Simulation summary

crystal  symmetry  system  method  remark  result  experimental value
Mg3P2  Pn-3m  -1.5% biaxial strain in the (111) plane  SevenNet-0 (machine-learned potential)  -  cell volume per atom 21.7 A^3/atom  unstrained Mg3P2 (Pn-3m): volume = 20.75 Å³/atom (diffraction)
nickel bromide  P42/mnm, no. 136  -  LDA  doubtful: a missing or small moment may come from starting with too little spin, or none  cell volume per atom 20.4 A^3/atom  NiBr2 (R-3m): volume = 24.21 Å³/atom (diffraction)
SnPbSr2O6  I4/m, no. 87  at 6 gigapascals  AM05  -  direction-averaged hole mass mh (harmonic mean) 1.614 m₀  -
Mg2STe  P3m1, no. 156  under biaxial strain of +2% in the (11-20) plane  PBEsol  -  lowest ω_opt(Γ) (< 0 if imaginary) 59.57 1/cm  -
BiInCu3Ni3  Pm, no. 6  under biaxial strain of -0.5% in the (001) plane  SevenNet-l3i5 (machine-learned potential)  doubtful: it relaxed to a cell whose proportions differ from the given one's by over 8%  cell volume per atom 14.5 A^3/atom  -
InMo6Se8 Chevrel phase  -  ε_biax = +2% in the (0001) plane, all other strains zero  PBE  -  D(E) averaged from about 0.4 eV below to about 0.4 eV above EF 0.554 states/eV per atom  -
indium(I) iodide  Fm-3m, no. 225  -  PET-OMAD-S (machine-learned potential)  -  structural energy difference relative to the Cmcm form 41.60 meV/atom  -
SnSi4  R3m, no. 160  -  PBEsol  without LO-TO splitting  highest phonon wavenumber at q = 0 (without LO–TO splitting) 478 1/cm  -
Ni4Pd2PtCo  P4mm, no. 99  -  EAM (force field)  -  cell volume per atom 12.3 A^3/atom  -
Nb2CSi  Pmmn  -  PBE  -  formation energy -0.37 eV per atom  -
AlGa3Sb4  P3m1, no. 156  -  PBE  -  formation energy -0.16 eV per atom  -
InAlO3  Cm  -  PW91  -  calculated band gap 1.51 eV  -
ZnPbSSe  P3m1, no. 156  -  vdW-DF2  -  calculated direct band gap 1.638 eV  -
silica  C2, no. 5  -  GLLB-SC  -  CBM effective mass 0.64 m₀  SiO2 (amorphous): electron mass = 0.5 m_e (film, tunnelling effective mass, thermally grown thin oxide, Fowler-Nordheim tunnelling)
1T-platinum diselenide  -  -  LDA  -  lowest ω_opt(Γ) (< 0 if imaginary) 162.7 1/cm  -
Zn4MgO5  C2/m, no. 12  under biaxial strain of -1.5% in the (001) plane  PBEsol  doubtful  direction-averaged hole mass mh (harmonic mean) 0.856 m₀  -
Al2InScN4  Pm, no. 6  under biaxial strain of +0.5% in the (100) plane  GW (G0W0 from PBE)  -  calculated band gap 3.20 eV  -
NbTiPb2O6  P4/mmm, no. 123  at 5 gigapascals  WC  -  D(E) averaged from about 0.2 eV below to about 0.2 eV above EF 0.229 states/eV per atom  -
GaScN2  P4/mmm, no. 123  -  PBEsol  -  density 5.659 g/cc; average nearest-neighbor distance 2.182 angstrom  -
germanium-III  -  -  LDA  -  stiffness matrix element C33 95.94 GPa; stiffness matrix element C44 55.88 GPa; νH 0.181; theoretical Vickers hardness (Hv, empirical model) 7.994 GPa; polycrystalline longitudinal sound velocity 4.718 km/s; polycrystalline transverse sound velocity 2.945 km/s  Ge (Fd-3m): Poisson's ratio = 0.28, longitudinal speed of sound = 5.41 km/s, transverse speed of sound = 3.1 km/s (293 K); Ge (diamond, Fd-3m): Knoop hardness = 780 kgf/mm² (300 K)
MnFeCo3Pd3  P4mm  on the lattice of MnFeCo3Ni3  AM05  -  net spin moment 0.98 μB/atom  -
Ti3CoPd2Ge3  Amm2  +2% uniaxial strain along [001], other dimensions held  PET-MAD-S 1.6 (machine-learned potential)  -  strain energy 4.532 meV/atom; uniaxial tensile stress (negative in compression) 4.662 GPa  -
Pd4Eu3Ge4  I-43m, no. 217  -  PBE+U  -  highest spin moment of any atom 6.740 Bohr magnetons  -
SnBe2Se6O  -  isolated sheet  HSE06@PBE  -  calculated band gap 2.28 eV  -